We ran optB88-vdW on RbCdIrBr4Cl2 in C2 (+2.4% biaxial strain in the (100) plane) and found that its calculated Eg (direct) is 1.758 eV.

When AuScTe2 in R-3m, rhombohedral is calculated with PBEsol, the formation energy from the elements is -0.62 eV per atom.

When Zn3Ca2SrBa6 in Cmm2, orthorhombic is calculated with PBEsol (remark: without LO-TO splitting), the highest phonon wavenumber at q = 0 (without LO–TO splitting) is 142 cm-1.

When GaRb2H5 in I4mm, tetragonal is calculated with HSE06, the formation energy from the elements is -0.14 eV per atom.

When OsNbP in F-43m, cubic is calculated with r2SCAN, the ρ_calc is 10.30 g/cm3, the ⟨dNN⟩ is 2.543 Å, the a-axis length is 5.872 Å and the average distance from the P site to its 4 nearest neighbors is 2.543 Å.

We ran PBEsol on calcium metavanadate in C2/m, monoclinic (-4.5% (001) biaxial strain, out-of-plane dimension fixed) (remark: without LO-TO splitting) and found that its highest phonon wavenumber at q = 0 (without LO–TO splitting) is 999 cm-1. Measurements on unstrained CaV2O6 (C2/m) find a highest zone-centre phonon of 958 cm⁻¹ (powder, Raman spectroscopy).

When Sn2Mo6O in P-3m1, trigonal is calculated with HSE06, the calculated bandgap is 0.00 eV.

We ran HSE06 on MoZrHfN3 in P-6m2, hexagonal and found that its DOS within ~0.4 eV of EF is 0.426 states/eV per atom.

We ran PBEsol on Pd3PtTi2 in Pmm2, orthorhombic and found that its atomic volume is 14.8 A^3/atom.

We ran vdW-DF3-opt1 on Ti2Se in P6_3/mmc, hexagonal and found that its DOS within ~0.2 eV of EF is 0.622 states/eV per atom.

We ran MACE-MPA-0 (machine-learned potential) on AuK4Cl3 in Pm-3m, cubic and found that its B0 is 18 GPa.

When GaNi2Nd2 in Immm, orthorhombic is calculated with r2SCAN, the magnetization M is 1.31 Bohr magnetons per atom.